Calculated properties

DSH run on rhombohedral Al4C3 finished: calculated bandgap energy = 2.3 eV; vs measured: band gap = 2.3 eV (single crystal, optical absorption)
GGA-PBEsol run on monoclinic As3Cd3S2Sc3Se [#8] finished: calculated bandgap energy = 1.3 eV
RS-DDH run on TiGeO4 [F-43m] finished: calculated bandgap energy = 8.2 eV
HSE run on rhombohedral Ge4SSe4Sn [#160], ε_[1-100] = +1.5%, uniaxial finished: calculated bandgap energy = 0.5 eV
AM05 run on Sr4As2BrI [R-3m] finished: calculated bandgap energy = 1.5 eV
rMGGAC run on rhombohedral HfLa2MgO6 [#146] finished: calculated bandgap energy = 5.2 eV
GGA-PBEsol run on Mg2SSe [R-3m] finished: calculated bandgap energy = 1.9 eV
HSEsol run on tetragonal NTa [#109], biaxially strained by +1.6% in the (001) plane finished: calculated bandgap energy = 1.1 eV; vs measured: unstrained NTa (ε, hexagonal, P-62m): band gap = 0 eV (a metal, no gap)